Mg3Cd3Se5Te [P3m1] by PET-OMAD-S (machine-learned potential) (remark: without LO-TO splitting) -> top zone-centre optical mode 294 cm⁻¹
ordered Cs0.5Rb1.5S [P-4m2] by DFT-HSE06 (remark: without LO-TO splitting) -> top zone-centre optical mode 177 cm⁻¹
HfTi2Zn [P4/mmm] by PET-MAD-S 1.6 (machine-learned potential) (remark: without LO-TO splitting) -> top zone-centre optical mode 241 cm⁻¹
RbKSb2S4 [C2], +1.6% biaxial strain in the (001) plane by DFT-r2SCAN (remark: without LO-TO splitting) -> top zone-centre optical mode 339 cm⁻¹
SrAu2CuSn [I-4m2] by DFT-PBEsol (remark: without LO-TO splitting) -> top zone-centre optical mode 152 cm⁻¹
CdGa4Sb4S [R3m] by DFT-PBEsol (remark: without LO-TO splitting) -> top zone-centre optical mode 322 cm⁻¹
Ca4Cu4SbAs3 [I4mm] by PET-OMat-S (machine-learned potential) (remark: without LO-TO splitting) -> top zone-centre optical mode 217 cm⁻¹
GaB2P3 [Imm2] by DFT-PBEsol (remark: without LO-TO splitting) -> top zone-centre optical mode 742 cm⁻¹
K2TlPBr6 [R-3] by DFT-PBEsol (remark: without LO-TO splitting) -> top zone-centre optical mode 239 cm⁻¹
K2YBiTe4 [P2/m] by DFT-r2SCAN (remark: without LO-TO splitting) -> top zone-centre optical mode 165 cm⁻¹
Ca3P2O8 [C2/m] by r2SCAN+D3(BJ)-ATM (remark: without LO-TO splitting) -> top zone-centre optical mode 1102 cm⁻¹ [measured: Ca3P2O8 (R-3m): highest zone-centre phonon = 1095 cm⁻¹ (powder, Raman)]
Sc3In3ZrSe8 [R-3m] by DFT-PBEsol (remark: without LO-TO splitting) -> top zone-centre optical mode 272 cm⁻¹
Ta3Nb3As3Sb2P [C2], at 6 GPa by PET-MAD-S 1.6 (machine-learned potential) (remark: without LO-TO splitting) -> top zone-centre optical mode 364 cm⁻¹
orthorhombic tridymite (silicon(IV) oxide) [C222_1], -2% uniaxial strain along [001] by DFT-r2SCAN (remark: without LO-TO splitting) -> top zone-centre optical mode 1264 cm⁻¹ [measured: unstrained SiO2 (rutile (stishovite), P42/mnm): highest zone-centre phonon = 967 cm⁻¹ (Raman scattering)]
ordered LaIn0.5Al0.5 [P4/mmm] by PET-MAD-S 1.6 (machine-learned potential) (remark: doubtful: it relaxed to a cell whose proportions differ from the given one's by over 8%; without LO-TO splitting) -> top zone-centre optical mode 181 cm⁻¹
ordered Ga0.25In0.75As [P-3m1], +3% shear strain between [1-100] and [0001] by DFT-PBEsol (remark: without LO-TO splitting) -> top zone-centre optical mode 154 cm⁻¹
FeGe2 [I4/mcm], +0.8% biaxial strain in the (110) plane by SevenNet-0 (machine-learned potential) (remark: without LO-TO splitting) -> top zone-centre optical mode 174 cm⁻¹
MgTa2O6 [P42/mnm] by DFT-HSE06 (remark: without LO-TO splitting) -> top zone-centre optical mode 904 cm⁻¹
MgAgZn2 [I-4m2] by DFT-r2SCAN (remark: without LO-TO splitting) -> top zone-centre optical mode 257 cm⁻¹
InGaY2N4 [R3m], +2.4% uniaxial strain along [11-20] by DFT-r2SCAN (remark: without LO-TO splitting) -> top zone-centre optical mode 658 cm⁻¹
MgTe [R3m], at 2 GPa by DFT-r2SCAN (remark: without LO-TO splitting) -> top zone-centre optical mode 288 cm⁻¹
AuAg4 [Immm] by MACE-MPA-0 (machine-learned potential) (remark: without LO-TO splitting) -> top zone-centre optical mode 137 cm⁻¹
Ba2FeAgO6 [Fm-3m] by CHGNet 0.3.0 (machine-learned potential) (remark: not the ground state; without LO-TO splitting) -> top zone-centre optical mode 542 cm⁻¹
MgY2ScAs [P4/mmm] by SevenNet-0 (machine-learned potential) (remark: without LO-TO splitting) -> top zone-centre optical mode 377 cm⁻¹
ordered MgSe0.75Te0.25 [Cm] by DFT-r2SCAN (remark: without LO-TO splitting) -> top zone-centre optical mode 309 cm⁻¹
K2NaLiSSe [Pmm2], -1% biaxial strain in the (100) plane by r2SCAN+D3(BJ) (remark: without LO-TO splitting) -> top zone-centre optical mode 315 cm⁻¹
ordered Mg0.4Cd0.6S [R3m], at 2 GPa by DFT-r2SCAN (remark: without LO-TO splitting) -> top zone-centre optical mode 407 cm⁻¹
LuInSe2 [R3m], +0.5% biaxial strain in the (0001) plane by DFT-PBEsol (remark: without LO-TO splitting) -> top zone-centre optical mode 163 cm⁻¹
α-silver gallate, +3% shear strain between [11-20] and [0001] by DFT-PBEsol (remark: without LO-TO splitting) -> top zone-centre optical mode 652 cm⁻¹ [measured: unstrained AgGaO2 (3-layer polytype, R-3m): highest zone-centre phonon = 674 cm⁻¹ (powder, Raman)]
Fe5Ga [Cmmm], +1.6% biaxial strain in the (001) plane by DFT-r2SCAN (remark: without LO-TO splitting) -> top zone-centre optical mode 299 cm⁻¹
Y3PtNi2 [P4/mmm] by DFT-r2SCAN (remark: without LO-TO splitting) -> top zone-centre optical mode 189 cm⁻¹
SrZnWO5 [C2/c] by DFT-r2SCAN (remark: without LO-TO splitting) -> top zone-centre optical mode 925 cm⁻¹